First-principles data

Within r²SCAN+U, Nb2Ti2SrO6 [P4/mmm] is found to have a cell volume per atom of 12.2 Å3/atom.
Within vdW-DF3-opt2, TiSe5 [Cmcm] is found to have a cell volume per atom of 24.0 Å3/atom.
Within r²SCAN, orthorhombic Sb2Se3 [Pnma] is found to have a cell volume per atom of 29.3 Å3/atom. When Sb2Se3 (Pnma) is measured, the volume is 27.09 Å³/atom (diffraction).
In2Te5O13 [P-1] was studied in r²SCAN+rVV10, where its cell volume per atom equals 14.3 Å3/atom.
Mn2PbF6 [Pnma] was studied in r²SCAN+U, where its cell volume per atom equals 14.7 Å3/atom.
Cu2SiTe2S [Imm2] was studied in r²SCAN+rVV10, where its cell volume per atom equals 22.5 Å3/atom.
Within r²SCAN+rVV10, Sn2SeS [Pmn2_1] is found to have a cell volume per atom of 25.9 Å3/atom.
Within r²SCAN, BeNiP [Pnma] (spin-unpolarized) is found to have a cell volume per atom of 11.1 Å3/atom.